crystal	symmetry	case	functional	calculated band gap E_g [eV]	expt.
wurtzite InAs	P6_3mc	-	HSE06	0.23	InAs (wurtzite, P63mc): band gap = 0.48 eV (nanostructure, 10 K, polarized photocurrent spectroscopy)
ordered Hf0.25Zr0.75Se2	P-4m2	-	SCAN	0.70	-
PtHg2	Fm-3m	-	LDA	0.00	-
cubic perovskite CaNbO3	Pm-3m	same cell size and shape as SrNbO3	PBEsol	0.00	-